DFT results

## K<sub>8</sub>Ag<sub>2</sub>MoS<sub>8</sub> [P2/c, no. 13], (011) facet
r2SCAN meta-GGA results
remark: perhaps lowered by a distortion
surface energy: 0.2 J m-2

## YPtCrO<sub>5</sub> [P-1, no. 2]
r²SCAN+U results
V/N: 11 A^3/atom

## In<sub>2</sub>RuTaO<sub>8</sub> [P2/c, no. 13]
r2SCAN meta-GGA results
computed band-gap energy: 1.1 eV

## Sc2Fe2Ge2C [C2/m]
r2SCAN meta-GGA results
density: 5.77 g/cc
E<sub>coh</sub> per atom: 5.21 eV per atom
Fermi-level density of states: 0.352 per eV per atom

## alpha-Cr<sub>2</sub>O<sub>3</sub>
r2SCAN meta-GGA results
shear modulus: 118.2 GPa
Young's modulus of elasticity: 304 GPa
experiment: shear modulus = 130 GPa (α-alumina structure, polycrystal, 300 K), Young's modulus = 314 GPa (experimental value quoted through Pina et al.)

## ScCrTaO<sub>7</sub> [C2/c, no. 15]
r²SCAN+rVV10 results
net magnetization: 0.0 μB/atom

## HgZn2In4Se9 [P1], (10-1) surface
r²SCAN+rVV10 results
remark: may be polar
surface energy: 0.6 J m-2

## Cu<sub>2</sub>TiO<sub>4</sub> [C2/c, no. 15]
r2SCAN meta-GGA results
computed band-gap energy: 0.8 eV